Simulation summary

| crystal | symmetry | system | functional | remark | theoretical least direct gap [eV] | measured |
|---|---|---|---|---|---|---|
| double perovskite barium zinc tungstate | - | on the r2SCAN structure | G0W0 from r2SCAN | - | 4.85 | - |
| spinel ZnGa2O4 | Fd-3m | on the r2SCAN structure | LAK | - | 3.67 | - |
| MoNa3O4Cl | P4/nmm | on the r2SCAN structure | r2SCAN0 | - | 7.00 | - |
| rhombohedral silver tantalate | R3c | - | r2SCAN0 | - | 4.66 | - |
| ThOSe | P4/nmm | on the r2SCAN structure | LC-ωPBE | - | 6.10 | band gap 1.65 eV (single crystal, single-crystal optical absorption) |
| NaI | Fm-3m | - | optB86b-vdW | - | 3.70 | band gap 5.8 eV |
| Ga3SmK3B12S12I | P6322 | on the r2SCAN structure | r2SCANh | 4f levels left out | 3.40 | optical gap 2.35 eV (diffuse reflectance) |
| orthorhombic cesium lead tribromide | - | on the r2SCAN+rVV10 structure | r2SCAN0 | - | 3.53 | - |